Simulation summary

Q: What does GGA-PBE give for ordered Sn0.5Si0.5O2 (space group Cmmm, #65) (under biaxial strain of -0.8% in the (100) plane)?
A: The cell parameter a is 6.351 angstrom, the cell parameter along the b axis is 6.455 angstrom, the c lattice constant is 2.956 angstrom, the D_calc is 5.776 g/cm³, the mean nearest-neighbour distance is 1.851 angstrom and the minimum distance from Sn to its nearest neighbors is 2.034 angstrom.

Task: estimate the GGA-PBE result for ordered AgTa0.5Nb0.5S3 (space group P4/m, #83) (under 6 GPa).
Answer: cell parameter a 6.418 angstrom, c lattice constant 4.657 angstrom, D_calc 5.903 g/cm³, mean nearest-neighbour distance 2.445 angstrom and mean Ag-site bond distance (CN = 4) 2.718 angstrom

Task: estimate the GGA-PBEsol result for CHfMoN (space group P3m1, #156).
Answer: cell parameter a 2.972 angstrom, c lattice constant 5.739 angstrom, D_calc 11.36 g/cm³, mean nearest-neighbour distance 2.199 angstrom, minimum distance from Mo to its nearest neighbors 2.158 angstrom and distance from molybdenum to the furthest atom in its first coordination sphere 2.180 angstrom

Q: What does GGA-PBE give for CFKO3Sr (space group P-6m2, #187) (under biaxial strain of +3% in the (11-20) plane)?
A: The cell parameter a is 5.424 angstrom, the c lattice constant is 4.909 angstrom, the D_calc is 2.800 g/cm³, the mean nearest-neighbour distance is 1.876 angstrom, the minimum distance from C to its nearest neighbors is 1.302 angstrom and the distance from carbon to the furthest atom in its first coordination sphere is 1.309 angstrom.
Measurements on unstrained CFKO3Sr (P-6m2) find a = 5.26, c = 4.696 Å.

Task: estimate the DFT-LDA result for ordered Zr0.5Ti0.5Ge (space group Amm2, #38) (under biaxial strain of +2% in the (001) plane).
Answer: cell parameter a 7.582 angstrom, cell parameter along the b axis 3.854 angstrom, c lattice constant 4.610 angstrom, D_calc 7.010 g/cm³, mean nearest-neighbour distance 2.668 angstrom and minimum distance from Zr to its nearest neighbors 2.780 angstrom

Task: estimate the GGA-PBE result for BAlSb2 (space group P-4m2) (+2.4% uniaxial strain along [110]).
Answer: cell parameter a 4.062 angstrom, c lattice constant 5.897 angstrom, D_calc 4.804 g/cm³, mean nearest-neighbour distance 2.453 angstrom, minimum distance from B to its nearest neighbors 2.390 angstrom and distance from boron to the furthest atom in its first coordination sphere 2.390 angstrom

Task: estimate the GGA-PBEsol result for rock-salt CV (under 5 GPa).
Answer: cell parameter a 4.096 angstrom, D_calc 6.086 g/cm³, mean nearest-neighbour distance 2.048 angstrom, minimum distance from C to its nearest neighbors 2.048 angstrom, distance from carbon to the furthest atom in its first coordination sphere 2.048 angstrom and change in cell volume -1.466 %
Experiment gives CV (Fm-3m) at ambient pressure a density of 5.77 g/cm³ (specific gravity). Experiment gives CV (NaCl type, Fm-3m) at ambient pressure a = 4.18 Å.

Task: estimate the DFT-LDA result for Sr2HfTiO6 (space group I4/m).
Answer: cell parameter a 5.547 angstrom, c lattice constant 7.986 angstrom, D_calc 6.725 g/cm³ and mean nearest-neighbour distance 2.078 angstrom

Q: What does GGA-PBE give for B20 MnSi (under biaxial strain of +2% in the (111) plane)?
A: The cell parameter a is 4.562 angstrom, the D_calc is 5.811 g/cm³, the mean nearest-neighbour distance is 2.298 angstrom, the minimum distance from Si to its nearest neighbors is 2.265 angstrom, the distance from silicon to the furthest atom in its first coordination sphere is 2.865 angstrom and the out-of-plane strain ε_⊥ for the (111) orientation is -1.083 %.
Measurements on unstrained MnSi (P213) find a density of 5.88 g/cm³. Measurements on unstrained MnSi (cubic B20, P213) find a = 4.6 Å.

Q: What does GGA-PBEsol give for ordered PtNiGe0.5Si1.5 (space group Pm, #6)?
A: The cell parameter a is 5.383 angstrom, the cell parameter along the b axis is 3.475 angstrom, the c lattice constant is 5.849 angstrom, the D_calc is 10.09 g/cm³, the mean nearest-neighbour distance is 2.327 angstrom and the conventional-cell β is 90.34 deg.

Task: estimate the GGA-PBE result for CoMnO6Sn2 (space group R3, #146) (under biaxial strain of +1.5% in the (0001) plane) (remark: not the ground state).
Answer: cell parameter a 5.470 angstrom, c lattice constant 14.02 angstrom, D_calc 6.133 g/cm³, mean nearest-neighbour distance 2.094 angstrom, minimum distance from O to its nearest neighbors 2.091 angstrom and distance from oxygen to the furthest atom in its first coordination sphere 2.367 angstrom

Q: What does GGA-PBE give for Co7Ge6Hf4 (space group Im-3m, #229)?
A: The cell parameter a is 7.839 angstrom.

Task: estimate the GGA-PBEsol result for AlInN3Sc (space group P3m1, #156) (under biaxial strain of +2% in the (0001) plane).
Answer: cell parameter a 3.184 angstrom, c lattice constant 7.543 angstrom, D_calc 5.735 g/cm³, mean nearest-neighbour distance 2.195 angstrom, minimum distance from Sc to its nearest neighbors 2.227 angstrom and distance from scandium to the furthest atom in its first coordination sphere 2.237 angstrom

Q: What does GGA-PBE give for Mg4ZnO5 (space group I4/m)?
A: The cell parameter a is 6.753 angstrom, the c lattice constant is 4.266 angstrom, the D_calc is 4.141 g/cm³ and the mean nearest-neighbour distance is 2.118 angstrom.

Task: estimate the r²SCAN+D3(BJ) result for AuO2F6 (space group P-1) (+1.5% biaxial strain in the (001) plane).
Answer: cell parameter a 4.791 angstrom, cell parameter along the b axis 5.038 angstrom, c lattice constant 5.009 angstrom, D_calc 4.978 g/cm³, mean nearest-neighbour distance 1.751 angstrom and minimum distance from F to its nearest neighbors 1.918 angstrom
In the lab, AuO2F6 (P-1) shows a = 4.935, b = 4.98, c = 5.013 Å (single crystal, 151 K, single-crystal X-ray diffraction, on the paper's own axes).

Q: What does GGA-PBEsol give for Al3La3N2O6 (space group Cm, #8) (+3% uniaxial strain parallel to [010])?
A: The cell parameter a is 12.05 angstrom, the cell parameter along the b axis is 6.021 angstrom, the c lattice constant is 7.112 angstrom, the D_calc is 4.888 g/cm³, the mean nearest-neighbour distance is 1.923 angstrom and the minimum distance from La to its nearest neighbors is 2.301 angstrom.